rhombohedral MgPdF₆ (R3̄)
functional: DFT (LDA)
volume: 11 Å³ per atom
measured: volume = 12.06 Å³/atom (diffraction)

Lu2Ir5InB2 (P4/mbm)
functional: DFT-r2SCAN
volume: 15 Å³ per atom

Ca4HfTi3Si4O20 (P-1), gap: G0W0, wavelength: 266, thickness: 500
functional: DFT-r2SCAN
computed Kane energy at the minimum direct band gap: 0.00 eV

cubic Tl₂AlTi(AsO₄)₃ (P2₁3)
functional: DFT-r2SCAN
computed band-gap energy: 3.4 eV

tetragonal MgAl₂SiAs₄ (I4̄), temperature: 300
functional: r2SCAN+rVV10
κ_L along the highest-κ direction at 300 K (r2SCAN, BTE): 35.60 W m⁻¹ K⁻¹
average LTC at 300 K excluding isotope scattering, from r2SCAN Boltzmann transport calculations: 34.25 W m⁻¹ K⁻¹
Γ_4ph/Γ_total of heat-carrying phonons at 300 K (r2SCAN, BTE): 11.7 %
Λ at κ_cum/κ_L = 0.5 (r2SCAN phonon BTE, 300 K): 312.3 nm
lattice thermal conductivity κ_a at 300 K from r2SCAN BTE calculations: 35.60 W m⁻¹ K⁻¹
b-axis κ_l at T = 300 K obtained by solving the BTE with the r²SCAN functional: 35.60 W m⁻¹ K⁻¹

orthorhombic NaReO₄ (Cmcm)
functional: r2SCANh
formation energy per atom: -1.9 eV/atom
measured: NaReO4 (I41/a): formation enthalpy = -249.4 kcal/mol, or -1.803 eV/atom (298 K)

hexagonal SrAg₄Au(303̄1) surface (P6̄m2)
functional: DFT-r2SCAN
surface energy: 0.9 J/m²

Mg4HgCd4S9 (P3m1)
functional: DFT-r2SCAN
formation energy per atom: -1.1 eV/atom

LiPd3Ge2O6 (C2/m)
functional: r2SCAN, for the best-conducting or the mean polarisation
remark: above a zero of ε1 at 2.24 eV that is too damped to count
E_pl of the lowest plasmon mode (best-conducting or average polarization): 3.05 eV

monoclinic PbGa₂Al₂O₇ (C2/c)
functional: DFT-HSE06
computed direct gap E_g^dir: 4.91 eV

tetragonal BaYMn₂O₅ (P4/nmm)
functional: r2SCAN+U
net magnetic moment μ: 0.0 Bohr magnetons per atom
measured: saturation moment per atom = 0.1056 μB (powder, magnetization)

rhombohedral Li₆TaTe₃SeI₃ (R3)
functional: DFT-r2SCAN
computed band-gap energy: 2.3 eV

SrAl2GeO6 (C2/m)
functional: DFT-r2SCAN
bulk modulus B: 123 GPa

Y3RhO (I4/mcm)
functional: DFT-r2SCAN
density ρ: 6.33 g cm⁻³
energy above the lowest-energy combination of other phases: 131 meV per atom
cohesive energy E_c: 5.70 eV/atom
total DOS at the Fermi energy: 1.06 per eV per atom

Ge3Si (P3m1)
functional: DFT-r2SCAN
formation energy per atom: 0.0 eV/atom

KInBr2 (Cmcm)
functional: DFT-r2SCAN
computed Kane energy at the minimum direct band gap: 2.64 eV